{"compound": "Li2Fe(HPO4)(PO4)", "space_group": "P2_1", "method": "r²SCAN+U", "volume [Å³ per atom]": 10}
{"compound": "Cu2Au4AlSb", "space_group": "R-3m", "method": "DFT (r2SCAN)", "remark": "elastically unstable", "density [g/cm³]": 12.9}
{"compound": "C8H11N3O6S", "space_group": "P-1", "method": "r²SCAN+rVV10", "electrons per atom (filled shells, C 2p)": 2.6, "band centre from the valence band top (filled shells, C 2p) [eV]": -5.07, "electrons per atom (filled shells, H 1s)": 0.5, "band centre from the valence band top (filled shells, H 1s) [eV]": -7.19, "electrons per atom (filled shells, O 2p)": 4.8, "band centre from the valence band top (filled shells, O 2p) [eV]": -3.73}
{"compound": "Zr4CuGa3", "space_group": "Pmm2", "method": "DFT (r2SCAN)", "states at the Fermi level [per eV per atom]": 0.88}
{"compound": "CuIrS2", "space_group": "P1", "method": "DFT (r2SCAN)", "mean Bader charge (Cu) [e]": 0.52, "mean Bader charge (Ir) [e]": 0.56, "mean Bader charge (S) [e]": -0.54}
{"compound": "FrRaNbS4", "space_group": "P2_1/m", "method": "r²SCAN+rVV10", "field gradient Vzz (Fr) [×10²¹ V/m²]": 7.85, "field gradient's asymmetry (Fr)": 0.37, "field gradient Vzz (Ra) [×10²¹ V/m²]": -17.8, "field gradient's asymmetry (Ra)": 0.67, "field gradient Vzz (Nb) [×10²¹ V/m²]": -4.12, "field gradient's asymmetry (Nb)": 0.65}
{"compound": "NaSrAmWO6", "space_group": "Cm", "method": "DFT (r2SCAN)", "field gradient Vzz (Na) [×10²¹ V/m²]": -0.80, "field gradient's asymmetry (Na)": 0.54, "quadrupole coupling size (Na) [MHz]": 2.00, "highest NQR line (Na) [MHz]": 1.05, "field gradient Vzz (Sr) [×10²¹ V/m²]": -7.58, "field gradient's asymmetry (Sr)": 0.72}
{"compound": "Sc6BiSb5", "space_group": "C2/m", "method": "r²SCAN+rVV10", "states at the Fermi level [per eV per atom]": 0.15}
{"compound": "Pd6AuAl", "space_group": "P4/mmm", "method": "DFT (r2SCAN)", "field gradient Vzz (Al) [×10²¹ V/m²]": -0.41, "field gradient's asymmetry (Al)": 0.00, "quadrupole coupling size (Al) [MHz]": 1.46, "highest NQR line (Al) [MHz]": 0.437}
{"compound": "Hf2ON2", "space_group": "P1", "method": "DFT (r2SCAN)", "elastic constant (C24) [GPa]": 0.0, "elastic constant (C25) [GPa]": -0.4, "elastic constant (C26) [GPa]": -6.9, "elastic constant (C34) [GPa]": -0.7, "elastic constant (C35) [GPa]": -0.5, "elastic constant (C36) [GPa]": 7.8}
{"compound": "SrCo2Si", "space_group": "R-3m", "method": "DFT (r2SCAN)", "formation energy [eV per atom]": -0.3}
{"compound": "LaPd6Si4", "space_group": "P-6m2", "method": "DFT (r2SCAN)", "plasma frequency [eV]": 3.68, "rms Fermi velocity [×10⁵ m/s]": 4.62, "resistivity times mean free path [×10⁻¹⁶ Ω m²]": 18.3, "lowest plasma frequency [eV]": 3.29, "highest plasma frequency [eV]": 4.37, "resistivity times mean free path along best axis [×10⁻¹⁶ Ω m²]": 12.2}
{"compound": "Ru2Rh4Pd", "space_group": "R-3m", "method": "DFT (r2SCAN)", "mean Bader charge (Ru) [e]": 0.16, "mean Bader charge (Rh) [e]": -0.06, "mean Bader charge (Pd) [e]": -0.08}
{"compound": "Sr6Au5Bi", "space_group": "Cmmm", "method": "DFT (r2SCAN)", "plasma frequency [eV]": 3.24, "rms Fermi velocity [×10⁵ m/s]": 4.60, "resistivity times mean free path [×10⁻¹⁶ Ω m²]": 23.5, "lowest plasma frequency [eV]": 2.81, "highest plasma frequency [eV]": 3.57, "resistivity times mean free path along best axis [×10⁻¹⁶ Ω m²]": 19.4}
{"compound": "Zr3Pd4Ge4", "space_group": "Immm", "method": "DFT (r2SCAN)", "elastic constant (C44) [GPa]": 72.4, "elastic constant (C55) [GPa]": 65.1, "elastic constant (C66) [GPa]": 92.6}
{"compound": "C6H4PbS2", "space_group": "P21/c", "method": "r²SCAN+rVV10", "volume [Å³ per atom]": 13, "experiment": "volume = 13.05 Å³/atom (293 K, diffraction)"}